First-principles data

formula & symmetry & theory & remark & result & measured \\
\hline
portlandite Ca(OH)2 & - & r2SCAN0 & the highest polar mode's & TO phonon frequency at Γ 3925 cm⁻¹ & - \\
L12-ordered CoPt3 & - & AM05 & - & unit-cell parameter a 3.823 angstrom & a = 3.831 Å (Cu3Au (L1_2) type, ordered at 700 C) \\
marcasite-type OsSb2 & - & BLYP & - & heat of formation 0.11 eV/atom & formation enthalpy -22.2 kJ/mol (powder, high-temperature direct synthesis calorimetry) \\
WCl6 & #148 & HSE06+D3 & - & calculated smallest valence-to-conduction band separation at the same k-point 2.68 eV & - \\